Computed values

Formula; Symmetry; Case; Functional; Remark; Result; experiment
AlGa2InP4; I-4, No. 82; -; PET-OMat-S+D3(BJ) (machine-learned potential); -; lowest zone-center optical phonon frequency (negative if imaginary) 85.17 cm-1; -
Sn5Ge4Si3; Cm; -; PET-OMat-S (machine-learned potential); -; lowest zone-center optical phonon frequency (negative if imaginary) 33.97 cm-1; -
PdPtFe2; P4/mmm, No. 123; (001) biaxial strain, ε = +2.4%; SevenNet-l3i5 (machine-learned potential); -; lowest zone-center optical phonon frequency (negative if imaginary) -70.19 cm-1; -
SrNiCuZn; R3m; -; PET-OMat-S (machine-learned potential); -; lowest zone-center optical phonon frequency (negative if imaginary) 67.60 cm-1; -
InLu3S; Pm-3m, No. 221; -; DFT (PBEsol); -; lowest zone-center optical phonon frequency (negative if imaginary) 59.87 cm-1; -
Zn5Mg2S7; R3m, No. 160; lattice parameters set to Mg2Cd5S7 values; HSE06 hybrid DFT; -; lowest zone-center optical phonon frequency (negative if imaginary) 34.29 cm-1; -
Ba2ZnSeO6; Fm-3m; +2.4% biaxial strain in the (001) plane; DFT (PBEsol); -; lowest zone-center optical phonon frequency (negative if imaginary) 69.83 cm-1; -
CdGeN2; R-3m, No. 166; -; PET-OMat-S (machine-learned potential); -; lowest zone-center optical phonon frequency (negative if imaginary) -90.26 cm-1; -
CuSrO2; P4/mmm, No. 123; lattice parameters set to CaCuO2 values; BLYP; -; lowest zone-center optical phonon frequency (negative if imaginary) 148.1 cm-1; -
ScTlF6; R-3, No. 148; -; PET-OMat-S (machine-learned potential); -; lowest zone-center optical phonon frequency (negative if imaginary) 79.86 cm-1; -
Mo5W; C2/m, No. 12; -; DFT (PBEsol); -; lowest zone-center optical phonon frequency (negative if imaginary) 147.1 cm-1; -
SnAl2Se; I-42d, No. 122; -; DFT (PBEsol); -; lowest zone-center optical phonon frequency (negative if imaginary) 59.26 cm-1; -
Bi2PbSrCs2; P-4m2, No. 115; -; SevenNet-l3i5 (machine-learned potential); doubtful: it relaxed to a cell whose proportions differ from the given one's by over 8%; lowest zone-center optical phonon frequency (negative if imaginary) 22.20 cm-1; -
HgBe3S2Se2; Pmm2; +1.6% biaxial strain in the (001) plane, other dimensions held; DFT (PBEsol); -; "lowest zone-center optical phonon frequency (negative if imaginary) 35.74 cm-1; direction-averaged optical dielectric constant 6.987; n_∞ (orientational average) 2.643"; -
SnLaRbBr6; P312, No. 149; (11-20) biaxial strain, ε = +2%; r2SCAN meta-GGA; -; "lowest zone-center optical phonon frequency (negative if imaginary) 14.48 cm-1; direction-averaged optical dielectric constant 3.139; n_∞ (orientational average) 1.772"; -
Zn2Ni2NbTi; P-3m1, No. 164; uniaxial strain ∥ [1-100]: -2%; DFT (PBEsol); -; lowest zone-center optical phonon frequency (negative if imaginary) 104.6 cm-1; -
Re2FeSn3; Cmmm; -; DFT (PBEsol); -; lowest zone-center optical phonon frequency (negative if imaginary) 30.24 cm-1; -
orthorhombic V2O5; Pmmn, No. 59; strained +1.5% in shear between [010] and [100]; r2SCAN meta-GGA; -; "lowest zone-center optical phonon frequency (negative if imaginary) 66.35 cm-1; direction-averaged optical dielectric constant 5.010; n_∞ (orientational average) 2.238"; unstrained V2O5 (Pmmn): electronic permittivity 4, refractive index 2.42
Co3Ge; Pm-3m, No. 221; -; SevenNet-0 (machine-learned potential); -; lowest zone-center optical phonon frequency (negative if imaginary) 136.0 cm-1; -
CsNa4Cl5; Immm; -; r2SCAN meta-GGA; -; "lowest zone-center optical phonon frequency (negative if imaginary) -60.73 cm-1; direction-averaged optical dielectric constant 2.398; n_∞ (orientational average) 1.548"; -
hexagonal-diamond Ge; -; -; PET-OMAD-S (machine-learned potential); -; "lowest zone-center optical phonon frequency (negative if imaginary) 59.75 cm-1; κ_l,avg (300 K) 31.39 W/mK; κ_lat ⊥ c at 300 K 31.67 W/mK; c-axis κ_lat at 300 K 30.83 W/mK; lattice thermal conductivity (κ_xx + κ_yy + κ_zz)/3 at 300 K with one isotope per element 34.65 W/mK"; "Ge (Fd-3m): thermal conductivity 60 W/(m K) (300 K, handbook value), thermal conductivity 58 W/(m K) (300 K); Ge (diamond, Fd-3m): thermal conductivity 0.6 W/(cm K) (300 K)"
Sn2Ag; Fm-3m, No. 225; lattice parameters set to CuSn2 values; HISS; -; lowest zone-center optical phonon frequency (negative if imaginary) 126.1 cm-1; -
Ni2SrSi2N; I4/mmm, No. 139; +3% [100] uniaxial strain, lateral dimensions fixed; r2SCAN meta-GGA; -; lowest zone-center optical phonon frequency (negative if imaginary) 132.8 cm-1; -
TaSr2NO3; Cmcm, No. 63; -; MACE-MPA-0 (machine-learned potential); -; lowest zone-center optical phonon frequency (negative if imaginary) -75.83 cm-1; -